DFT results

## BaGa2SiSe6 (P1, No. 1)
r²SCAN results
net moment: 0.0 μB/atom

## YIr2Si2 (I4/mmm, No. 139)
r²SCAN with the RPA's correction results
mean energy of a set of vacancies with the RPA's correction: 2.11 eV

## CaTeO3 (Pnma, No. 62)
r²SCAN+rVV10 results
density: 4.83 g/cm³
energy above competing phases: 22 meV/atom
cohesive energy: 4.81 eV/atom

## AgIn3As2Te2 (P-4m2, No. 115)
r²SCAN results
volume: 31 Å³/atom

## In3VO7 (Cmcm, No. 63)
r²SCAN, harmonic results
lowest optical phonon at Γ (negative if imaginary) by r2SCAN: -269 cm⁻¹
highest phonon at Γ without the LO shift by r2SCAN: 1025 cm⁻¹
lowest phonon among the waves that double the cell (negative if imaginary) by r2SCAN: -273 cm⁻¹
most imaginary phonon (negative, or 0 if there is none) by r2SCAN: -273 cm⁻¹
top of the phonon spectrum by r2SCAN: 1025 cm⁻¹

## MnSn3 (P-1, No. 2)
r²SCAN results
energy of formation: 0.1 eV/atom

## Mg36TcIr17 (P4/mmm, No. 123)
GGA-PBEsol results
density: 7.91 g/cm³
energy above competing phases: 72 meV/atom
states at Fermi level: 0.32 per eV per atom

## ScAlO3 perovskite
HSE results
volume: 9 Å³/atom
observed: volume 9.30 Å³/atom (283 K, diffraction)

## Ti2GeO6 (Ibam, No. 72)
r²SCAN+rVV10 results
volume: 16 Å³/atom

## orthorhombic Y3Ge5
r²SCAN results
density: 6.08 g/cm³
energy above competing phases: 0 meV/atom
cohesive energy: 4.74 eV/atom
states at Fermi level: 0.35 per eV per atom

## TaNbC2 (R-3m), dilute Cu solute
r²SCAN results
heat of solution of Cu: 2.67 eV
heat of solution of Cu at saturation: 2.67 eV
change of volume by one atom of Cu: 8.2 Å³
excess of the heat at saturation over that from the element: 0.00 eV

## Sc5Sb3S (P6_3/mcm, No. 193), (10-11)-oriented surface
r²SCAN results
surface energy: 1.0 J/m2